tetragonal Hg2AgBSe4 (space group I-4), +1.6% equibiaxial strain in (001)
functional: LDA
E_strained − E_unstrained: 2.077 meV/atom
avg. in-plane stress (+ = tension): 0.900 GPa

V2AlC (space group R3m)
functional: PET-OMAD-S (machine-learned potential)
GH: 119.5 GPa
VRH Young's modulus: 290.0 GPa
E − E(P63/mmc): 13.49 meV/atom
isotropic Poisson ratio (VRH): 0.214
polycrystalline longitudinal sound velocity: 8.098 km s⁻¹
transverse sound velocity vt of the polycrystalline aggregate: 4.886 km s⁻¹
experiment: V2AlC (211 MAX phase, P63/mmc): Young's modulus 283 GPa, Poisson's ratio 0.2; V2AlC (P63/mmc): shear modulus 116 GPa (polycrystal, ultrasonic speeds of sound), longitudinal speed of sound 7.989 km/s (polycrystal, ultrasonic speeds of sound), transverse speed of sound 4.91 km/s (by ultrasonic pulse echo, on a polycrystal)

HgPSeS2 (space group C2/m)
functional: rVV10
remark: without LO-TO splitting
highest optical phonon frequency at Γ: 534 1/cm

Na5PS (space group P4/mmm)
functional: HSE06
crystallographic density Dx: 1.927 g/cc
mean NN distance: 2.884 Å
lattice parameter along the a axis: 4.684 Å
c-axis length: 6.989 Å
mean distance between the Na site and its first-shell neighbors: 3.122 Å